{"formula": "MgS3Zn2", "sg": "Cmc21, #36", "xc": "r²SCAN, harmonic", "lowest zone-centre optical mode frequency calculated with r2SCAN (negative if imaginary) [1/cm]": 75, "r2SCAN maximum zone-center phonon frequency without the nonanalytic correction [1/cm]": 353, "lowest cell-doubling phonon frequency (r2SCAN, negative if imaginary) [1/cm]": 59, "softest unstable phonon frequency calculated with the r2SCAN functional (negative, or 0 if there is none) [1/cm]": 0, "maximum phonon frequency (r2SCAN) [1/cm]": 393, "r2SCAN phonon frequency averaged over all modes [1/cm]": 224}
{"formula": "hexagonal lanthanum oxysulfide", "observed": "formation enthalpy -1724 kJ/mol (powder, average of compiled experimental values)", "xc": "r2SCAN meta-GGA", "ΔEf [eV atom⁻¹]": -3.46}
{"formula": "CdMg2Se4Zn", "sg": "I-42m, #121", "xc": "an independent-particle absorption spectrum (r²SCAN+rVV10, shifted to G0W0's gap)", "computed optical absorption edge minus bandgap [eV]": 0.02}
{"formula": "Sr4Pd5As3", "sg": "P-6m2", "case": "(10-14) surface", "xc": "r2SCAN meta-GGA", "surface energy [J m-2]": 0.85}